Simulation summary

crystal & space group & case & theory & remark & result & expt. \\
\hline
orthorhombic Al$_9$Cu$_2$Y$_3$ & Immm & - & r2SCAN meta-GGA & - & mass per unit volume 4.13 g/cm^3; signed distance to the hull of all other phases (positive above) 26 meV per atom; cohesive energy per atom 4.20 eV atom⁻¹; density of states at the Fermi energy 0.26 per eV per atom & - \\
La17Se24 & P1 & - & r2SCAN meta-GGA & - & net magnetization 0.00 Bohr magnetons per atom & - \\
trigonal Mo$_5$FeY$_{18}$O$_{36}$ & P$\bar{3}$ & - & r²SCAN+U & the magnetic order is undecided & net magnetization 0.07 Bohr magnetons per atom & - \\
A15 AuNb$_3$ & - & - & r2SCAN meta-GGA & - & calculated E$_g$ 0.00 eV & band gap = 0 eV (a metal, no gap) \\
triclinic TlDy$_{15}$O$_{25}$ & P1 & - & r2SCAN meta-GGA & - & modulus of elasticity in shear 62 GPa; modulus of elasticity 164 GPa & - \\
orthorhombic RhNi$_2$O$_4$ (110) & Imma & slab: large & r2SCAN meta-GGA & - & r2SCAN E$_{ad}$(H$_2$O) -1.12 eV; r2SCAN E$_{ad}$(NH$_3$) -1.64 eV; E$_{ads}$(H$_2$O) − E$_{ads}$(NH$_3$) (r2SCAN) 0.51 eV & - \\
rhombohedral BiIn$_2$Te & R$\bar{3}$m & $\mathrm{H_{i}}$ defect & r²SCAN+rVV10 & - & binding energy E$_b$ of one inserted H atom -0.80 eV; volume change on inserting one H atom 10.1 Å3; change in total cell magnetisation on addition of one hydrogen atom 0.00 μB & - \\
orthorhombic TiMn$_2$O$_5$ & Cmcm & - & HSE06 hybrid DFT & - & formation energy -2.35 eV atom⁻¹ & - \\
tetragonal Rh$_4$RbGe$_3$ & P4/mmm & - & r²SCAN+rVV10 & - & modulus of elasticity in shear 36 GPa; modulus of elasticity 89 GPa & - \\
tetragonal CuLa$_2$N$_2$ & I4/mmm & - & r2SCAN meta-GGA & - & incompressibility 111 GPa & - \\
orthorhombic scandium monosilicide & Pnma & - & r2SCAN meta-GGA & - & net magnetization 0.00 Bohr magnetons per atom & - \\
tetragonal GaSc$_6$N$_6$ & P4/nmm & - & r2SCAN meta-GGA & - & formation energy -1.95 eV atom⁻¹ & - \\
hexagonal calcium disilicide & P6$_3$/mmc & - & r2SCAN meta-GGA & - & net magnetization 0.00 Bohr magnetons per atom & - \\
monoclinic BiSb$_3$S$_6$ & P2$_1$/m & - & r²SCAN+rVV10 & - & mass per unit volume 4.97 g/cm^3; signed distance to the hull of all other phases (positive above) 33 meV per atom; cohesive energy per atom 3.26 eV atom⁻¹ & - \\
tetragonal calcium titanium trioxide & - & - & HSE06 hybrid DFT & - & calculated E$_g$ 3.87 eV & CaTiO3 (Pnma): band gap = 3.3 eV (powder, diffuse reflectance) \\
Ti5Os8Ge3 & Pm-3m & - & r2SCAN meta-GGA & - & formation energy -0.53 eV atom⁻¹ & - \\
hexagonal LaKO$_2$ & P6$_3$/mmc & $\mathrm{He_{i}}$ defect & r2SCAN meta-GGA & in a cell of 24 atoms & binding energy E$_b$ of one inserted He atom -0.44 eV; volume change on inserting one He atom 3.3 Å3 & - \\
CaGdLuO4 & Pnma & - & r²SCAN+U ΔSCF, scaled to measurement & - & estimated lowest 4f→5d absorption energy of Ce³⁺ 2.24 eV & - \\
orthorhombic SnMgCaS$_4$ (010) & Pmc2$_1$ & - & r²SCAN+rVV10 & - & surface energy σ 0.79 J m⁻² & - \\
rhombohedral ordered Hg$_{0.2}$Cd$_{0.8}$Te (11$\bar{2}$0) & R3m & - & r²SCAN+rVV10 & - & semilocal EA 4.59 eV; E$_{vac}$ − E$_{VBM}$ (semilocal DFT) 5.29 eV & - \\
FeB-type zirconium monosilicide & - & - & r2SCAN meta-GGA & - & incompressibility 149 GPa & - \\
orthorhombic BiSbO$_3$ & P2$_1$2$_1$2 & - & r2SCAN meta-GGA & - & V/N 17.6 Å^3/atom & - \\
monoclinic Hf$_2$BAsO$_8$ & C2 & - & r2SCAN meta-GGA & - & net magnetization 0.00 Bohr magnetons per atom & - \\
monoclinic YNaCs$_2$I$_6$ & P2$_1$/c & - & HSE06 hybrid DFT & - & calculated E$_g$ 4.37 eV & optical gap = 3.65 eV (powder, diffuse reflectance) \\
tetragonal DyCo2B2 & I4/mmm, No. 139 & - & r2SCAN meta-GGA & - & incompressibility 157 GPa & - \\
VNiPt & Imm2 & - & r2SCAN meta-GGA & - & incompressibility 254 GPa & - \\
KBa7Ni9Ru3Zn4GeAs15 & Pmm2 & (001) surface, slab: large & r2SCAN meta-GGA & - & r2SCAN E$_{ad}$(CO) -0.24 eV & - \\
triclinic Co$_8$OsO$_{32}$S$_7$ & P1 & - & r²SCAN+U & - & incompressibility 81 GPa & - \\
tetragonal SnGa$_4$Sb$_2$Te & I$\bar{4}$2m & - & r²SCAN+rVV10 & - & modulus of elasticity in shear 31 GPa; modulus of elasticity 76 GPa & - \\
monoclinic CrTlGeSeS$_3$ & P2$_1$/m & - & r2SCAN meta-GGA & - & V/N 23.1 Å^3/atom & - \\
rhombohedral Ca$_2$AsI & R$\bar{3}$m & - & r2SCAN meta-GGA & - & calculated E$_g$ 1.88 eV & - \\
CaPdAs & Pnma & - & r²SCAN+rVV10 & - & net magnetization 0.00 Bohr magnetons per atom & - \\